MACE-MPA-0+D3(BJ) (machine-learned potential) predicts that cubic antiperovskite SnCa₃O (-1.5% equibiaxial strain in (001)) (remark: without LO-TO splitting) has a highest-frequency Γ mode without LO–TO splitting of 313 cm-1.
DFT (PBEsol) predicts that SnTiO₄ (Cmmm, orthorhombic) (remark: without LO-TO splitting) has a highest-frequency Γ mode without LO–TO splitting of 761 cm-1.
MACE-MPA-0 (machine-learned potential) gives WC-type VN (P-6m2) (remark: without LO-TO splitting) a highest-frequency Γ mode without LO–TO splitting of 353 cm-1.
DFT (PBEsol) gives CuNa₂CsS₂ (P4mm, tetragonal) (remark: without LO-TO splitting) a highest-frequency Γ mode without LO–TO splitting of 381 cm-1.
PET-OMat-S (machine-learned potential) predicts that orthorhombic perovskite barium metatitanate (+3% uniaxial deformation along [010]) (remark: without LO-TO splitting) has a highest-frequency Γ mode without LO–TO splitting of 583 cm-1. In the lab, unstrained BaTiO3 (Amm2) shows a highest zone-centre phonon of 532 cm⁻¹ (Raman scattering).
r2SCAN meta-GGA predicts that Pd₂CaAs₂ (I4/mmm, tetragonal) (-4.5% equibiaxial strain in (001), other strain components zero) (remark: without LO-TO splitting) has a highest-frequency Γ mode without LO–TO splitting of 298 cm-1.
PBE+D3 predicts that Sb₂Se₂Te (R-3m, rhombohedral) (+1% equibiaxial strain in (0001)) (remark: without LO-TO splitting) has a highest-frequency Γ mode without LO–TO splitting of 186 cm-1.
MACE-MPA-0 (machine-learned potential) gives ordered In₀.₇₅Ga₀.₂₅As (P-43m, cubic) (constrained to the In₃GaP₄ lattice) (remark: without LO-TO splitting) a highest-frequency Γ mode without LO–TO splitting of 265 cm-1.